{"compound": "BaPtZn2", "space_group": "Cmcm", "method": "r2SCAN", "calculated energy gap [eV]": 0.0}
{"compound": "SrMg2P2", "space_group": "P-3m1", "method": "r²SCAN's bands fitted to HSE06's (with spin-orbit coupling)", "HSE06+SOC band gap of the bands used [eV]": 2.09}
{"compound": "Y4Pd2InGe4(10-1) surface", "space_group": "C2/m", "method": "r2SCAN", "surface energy γ [J/m2]": 1.4}
{"compound": "Hf4GeN3", "space_group": "P6_3/mmc", "method": "r2SCAN", "calculated density [g/cm^3]": 12.88, "decomposition energy (negative if stable) [meV per atom]": 79, "cohesive energy E_c [eV atom⁻¹]": 7.05, "N(E_F) [per eV per atom]": 0.31}
{"compound": "hafnon (hafnium(IV) silicate)", "method": "r2SCAN", "κ_L along a at 300 K (BTE, r2SCAN) [W m-1 K-1]": 19.34, "BTE-calculated b-direction phonon thermal conductivity κ_ph at 300 K in r2SCAN [W m-1 K-1]": 19.34, "lattice thermal conductivity along the c axis at 300 K (BTE, r2SCAN) [W m-1 K-1]": 22.25, "phonon mean free path at which the normalized cumulative κ_L reaches 0.5 (BTE with r2SCAN, T = 300 K) [nm]": 88.9, "r2SCAN-BTE orientationally averaged lattice thermal conductivity at 300 K in the isotopically pure limit [W m-1 K-1]": 20.45, "Γ_4ph/Γ_total of heat-carrying phonons at 300 K (r2SCAN, BTE) [%]": 3.2, "experimental value": "thermal conductivity 13.3 W/(m K) (polycrystal, 97.6% dense, 303 K, laser flash and hot disk), thermal conductivity 11 W/(m K) (polycrystal, 295 K)"}
{"compound": "SrCuScTe3", "space_group": "Cmcm", "method": "r²SCAN+rVV10", "E_form [eV atom⁻¹]": -1.3}
{"compound": "CuZn2AlTe4", "space_group": "I-42m", "method": "AMSET without the carriers' screening of phonons (r²SCAN's bands fitted to HSE06's, with spin-orbit coupling)", "Seebeck coefficient calculated with AMSET at 600 K and an electron concentration of 10¹⁹ cm⁻³ [μV K⁻¹]": -228, "intrinsic electron–polar-phonon scattering rate at 600 K [per ps]": 37.4, "electrical conductivity σ calculated with AMSET for 10¹⁹ cm⁻³ electron doping at 600 K [S/cm]": 208}
{"compound": "Sr8Ni", "space_group": "Fm-3m", "method": "r2SCAN", "largest site-resolved magnetic moment [Bohr magnetons]": 0.17, "magnetisation μ_0M [T]": 0.03, "Fermi-level spin polarization magnitude [%]": 4}
{"compound": "Cu3TaTeSe2S", "space_group": "Cm", "method": "r²SCAN+rVV10 with independent particles and HSE06's gap", "spread in the absorption edge across light polarizations [eV]": 0.12, "ion-clamped dielectric constant within the independent-particle approximation (IPA)": 7.45, "theoretical maximum solar cell efficiency for a film 500 nm thick [%]": 5.6, "α(589 nm) [per μm]": 0.00}
{"compound": "Ca3SnN3", "space_group": "R-3", "system": "temperature: 300, mass of: Sn, mass: 72.6", "method": "Boltzmann equation in r²SCAN, with Sn's mass set to 72.6", "orientation-averaged phonon thermal conductivity at 300 K from the Boltzmann transport equation using r²SCAN and a modified mass for one element [W m-1 K-1]": 4.36, "largest principal value of the r2SCAN BTE lattice thermal conductivity tensor at 300 K with the mass of one element artificially altered [W m-1 K-1]": 4.78, "lattice thermal conductivity along the least conductive direction at 300 K (BTE, r2SCAN, one element's atomic mass modified) [W m-1 K-1]": 3.52, "κ_lat anisotropy ratio (max/min) at 300 K from the r2SCAN phonon BTE with mass substitution on a single element": 1.36, "r2SCAN BTE isotope-pure κ_ph at T = 300 K, averaged over directions, with one element assigned a different mass [W m-1 K-1]": 4.38, "average phonon linewidth-to-frequency ratio at 300 K from the r2SCAN Boltzmann transport equation with the mass of one element modified [%]": 2.84}
{"compound": "Sc5Tl2Bi2", "space_group": "Cmce", "method": "r²SCAN+rVV10", "remark": "the magnetic order is undecided", "magnetization M [μ_B/atom]": 0.1}
{"compound": "CuIn3P2S2", "space_group": "P-4m2", "system": "temperature: 300", "method": "r2SCAN", "lattice thermal conductivity along the c axis at 300 K (BTE, r2SCAN) [W m-1 K-1]": 6.45}
{"compound": "TmNi4Cd", "space_group": "F-43m", "method": "r2SCAN", "ratio of the two largest principal plasma energies (smaller/larger)": 1, "solar absorption efficiency of a flat surface [%]": 37, "light transmittance τ_v of a layer of thickness 10 nm under daylight illumination [%]": 30, "Q_LSP (−ε′/ε″) at 800 nm": 0.344, "spectral reflectance at 800 nm [%]": 67, "variation of reflectance R with polarisation at 800 nm [points]": 0}
{"compound": "Zn3Al2Se6", "space_group": "R3", "method": "HSE06", "E_form [eV atom⁻¹]": -0.9}
{"compound": "Al2BiSb", "space_group": "I-42d", "method": "Boltzmann equation in r²SCAN+rVV10", "off-diagonal share of the lattice thermal conductivity at 300 K from r2SCAN Boltzmann transport [%]": 0.51, "highest-to-lowest directional ratio of lattice thermal conductivity κ_l at 300 K obtained by solving the BTE with r2SCAN force constants": 1.12, "minimum principal component of κ_ph(300 K) from the BTE at the r²SCAN level [W m-1 K-1]": 16.86, "average frequency-normalised phonon linewidth at 300 K (Boltzmann transport, r2SCAN) [%]": 0.27, "lattice thermal conductivity (κ_xx + κ_yy + κ_zz)/3 at 300 K (r2SCAN, BTE) [W m-1 K-1]": 18.25}
{"compound": "Ag2MgSiS4", "space_group": "I-42m", "method": "a fit to the RPA's screening (on r²SCAN's bands)", "inverse screening length [Å⁻¹]": 1.26}